DFT results

We ran rVV10 on Br₆PdSe₂ (P1̄, no. 2) (at 1 GPa) and found that its average volume per atom is 29 Å^3/atom. When ε-NTa (P6̄2m, no. 189) ((0001)-plane biaxial strain: +0.8%) is calculated with TM, the average volume per atom is 11 Å^3/atom. In experiments on unstrained NTa (P-62m), the volume is 11.34 Å³/atom (diffraction). We ran HSE12s on ZrVBi intermetallic (I4/mmm, no. 139) and found that its average volume per atom is 22 Å^3/atom. We ran PET-MAD-S 1.6 (machine-learned potential) on NbTi5C6 (P-3m1) (-1.5% uniaxial strain along [0001]) and found that its average volume per atom is 10 Å^3/atom. When scandium aluminum nitride (ScAlN₂) (P2/m, no. 10) is calculated with r2SCAN meta-GGA, the average volume per atom is 10 Å^3/atom. When MoCuAl intermetallic (Fmmm, no. 69) is calculated with HSEsol, the average volume per atom is 14 Å^3/atom. We ran DFT-LDA on Nb2V2GeSi (P4mm) and found that its average volume per atom is 14 Å^3/atom. We ran DFT (PBEsol) on lithium oxide (LiO) (P6̄2m, no. 189) (uniaxial [11̄00] strain of +1%) and found that its average volume per atom is 8 Å^3/atom. In the lab, unstrained LiO (P63/mmc) shows a volume of 8.37 Å³/atom (diffraction). When indium tin selenide (In₂SnSe₅) (P1, no. 1) is calculated with DFT-LDA, the average volume per atom is 31 Å^3/atom. We ran mBEEF on ScYIr₄ intermetallic (F4̄3m, no. 216) and found that its average volume per atom is 17 Å^3/atom. We ran SCAN+rVV10 on Al₂AsGa₂N₃ (P3m1, no. 156) (remark: doubtful: the cell isn't fully relaxed) and found that its average volume per atom is 13 Å^3/atom. When MgHgS2 (R3m) is calculated with WC, the average volume per atom is 24 Å^3/atom. When tantalum tungsten boride (TaWB₂) (C2, no. 5) is calculated with HSE06 hybrid DFT, the average volume per atom is 11 Å^3/atom. We ran PET-OMat-S (machine-learned potential) on CdHgSSe₃Zn₂ (Cm, no. 8) ((001)-plane biaxial strain: -0.75%) and found that its average volume per atom is 26 Å^3/atom. When HfCuSn (P63mc) (-1% uniaxial strain along [1-100]) is calculated with r2SCAN meta-GGA, the average volume per atom is 18 Å^3/atom. We ran HSE06 hybrid DFT on niobium vanadium bromide (NbVBr₆) (I4/mmm, no. 139) and found that its average volume per atom is 35 Å^3/atom. When ZrTiPt2Si2 (P-4m2) is calculated with DFT-LDA, the average volume per atom is 17 Å^3/atom. When MgLi2SiTe4 (I-42m) (-2% uniaxial strain along [100]) is calculated with DFT-LDA, the average volume per atom is 29 Å^3/atom. We ran HSE06 hybrid DFT on RuCuAl intermetallic (Cmcm, no. 63) and found that its average volume per atom is 13 Å^3/atom. We ran HSE06 hybrid DFT on BaMgCu₂ intermetallic (R3m, no. 160) and found that its average volume per atom is 26 Å^3/atom. When MgZnSSe (P4/mmm) is calculated with MS-B86bl, the average volume per atom is 19 Å^3/atom. We ran DFT-LDA on hexagonal InGaO3 (P63/mmc) and found that its average volume per atom is 11 Å^3/atom. Measurements on InGaO3 (P63/mmc) find a volume of 11.42 Å³/atom (diffraction). We ran OFR2 on tantalum silicide (Ta₂Si) (I4/mcm, no. 140) (uniaxial [100] strain of +1.2%) and found that its average volume per atom is 16 Å^3/atom. When Ag₂HgSe₄Si (I4̄2m, no. 121) is calculated with DFT (PBEsol), the average volume per atom is 25 Å^3/atom.